First-principles data

| Formula | Symmetry | System | Method | Remark | Result | experiment |
|---|---|---|---|---|---|---|
| Ta-W compound TaW$_6$ | I4/mmm, no. 139 | (100) facet, 6.3 Å film | HSE | - | near-Fermi-level density of states (DOS, window half-width ≈ 0.2 eV) 0.579 states/eV per atom | - |
| V$_6$Ga$_2$C (vanadium gallium carbide) | I4/mmm, no. 139 | - | GGA-PBEsol | without LO-TO splitting | top zone-centre optical mode 763 cm⁻¹ | - |
| Ba-Mg-In-Al compound Ba$_2$Mg$_3$In$_4$Al | P$\bar{4}$m2, no. 115 | In-site Cd (site 3 of 3), 1 in 16 | LDA | - | near-Fermi-level density of states (DOS, window half-width ≈ 0.4 eV) 0.461 states/eV per atom | - |
| Mg-Sc-Pd compound MgSc$_3$Pd$_2$ | - | slab cut parallel to the (110) plane, about 12 Å thick, with Li for the outermost Mg | GAM | - | near-Fermi-level density of states (DOS, window half-width ≈ 0.2 eV) 1.080 states/eV per atom | - |
| CsO$_3$ (cesium oxide) | P2$_1$/c, no. 14 | - | rVV10 | - | near-Fermi-level density of states (DOS, window half-width ≈ 0.4 eV) 0.658 states/eV per atom | - |
| Au-Ag-Cu-Sn compound AuAg$_4$CuSn$_4$ | Pm, no. 6 | Sn-site Pb (next to 4 Ag, 1 Au, 2 Cu and 3 Sn), 25% Pb | PBEsol+D3 | - | near-Fermi-level density of states (DOS, window half-width ≈ 0.4 eV) 0.351 states/eV per atom | - |
| inverse Heusler Mn$_2$CoSb | - | - | r²SCAN | doubtful: the run may have ended in a false, metastable or unconverged electronic or spin state | magnetic moment per atom 1.64 Bohr magnetons per atom | saturation moment per atom 0.98 μB (polycrystal, 5 K, SQUID) |
| CsMnBr$_3$ (cesium manganese bromide) | P6$_3$/mmc, no. 194 | - | PBEsol+SOC | not the ground state | highest spin moment of any atom 4.399 μ_B; magnitude of the largest atomic orbital magnetic moment 0.011 μ_B | ordered moment 3.5 μB (CsNiCl3 type, for Mn, 4.5 K) |